Computed values

1. YSc2N3 (P-3m1): r2SCAN meta-GGA formation enthalpy -2.1 eV per atom
2. Mo4Se5Te3 (Pm), -1.5% biaxial strain in the (001) plane: PBE+D3(BJ) first-shell Mo bond distance (max.) 2.703 angstrom, lattice strain Δd/d0 of the (001) planes 0.724 %
3. ordered In0.25Ga0.75N (P-4m2): GFN1-xTB (tight binding) (remark: without LO-TO splitting) ω_max(Γ) 489 cm^-1
4. anatase-type ZrO2 (I41/amd): SevenNet-l3i5 (machine-learned potential) total energy relative to the CaF₂-type structure -55.01 meV per atom
5. CHfSiO6 (P1), +2% biaxial strain in the (100) plane: DFT (PBEsol) (remark: doubtful) direction-averaged hole mass mh (harmonic mean) 2.536 m0
6. AgZn2GaS4 (Pmn21): DFT (PBEsol) direction-averaged hole mass mh (harmonic mean) 0.448 m0
7. AgCuPtSn (F-43m): DFT-LDA volume 16 Å3/atom
8. monoclinic WO3 (P21/c), +2% uniaxial deformation along [010]: DFT (PBEsol) volume 14 Å3/atom; vs measured: unstrained WO3 (P21/c): volume = 13.24 Å³/atom (diffraction)
9. CoNiB2 (P4/mmm): MACE-MPA-0 (machine-learned potential) softest optical mode frequency at q = 0 (negative if unstable) 138.6 cm^-1
10. ordered InTe0.5Se0.5 (R3m), biaxially strained by -4.5% in the (0001) plane: PET-OMAD-S+D3(BJ) (machine-learned potential) volume 28 Å3/atom
11. W2Mo2S3Se5 (P3m1): PBE+D3(BJ) electron band mass 0.55 m0
12. Hf3VO8 (P-4m2): DFT (PBE) volume 11 Å3/atom
13. cotunnite-type SrH2 (Pnma), biaxially strained by -3.6% in the (001) plane: SevenNet-0 (machine-learned potential) volume 14 Å3/atom; vs measured: unstrained SrH2 (Pnma): volume = 14.93 Å³/atom (293 K, diffraction)
14. Pb2GaNbO6 (P4/mmm), biaxially strained by +1% in the (100) plane: revPBE calculated bandgap energy 1.3 eV
15. Na3V6N11 (P4bm), -1% uniaxial strain along [100]: r2SCAN+D3(BJ) calculated lowest direct bandgap 1.412 eV
16. WMoSe2Te2 (P3m1): PBE+D3(BJ) a-axis lattice constant 3.387 angstrom, unit cell dimension c 13.20 angstrom, mass density 8.773 g/cm³, average nearest-neighbor distance ⟨dNN⟩ 2.600 angstrom, shortest Mo–X distance (X in the first shell) 2.539 angstrom, first-shell Mo bond distance (max.) 2.711 angstrom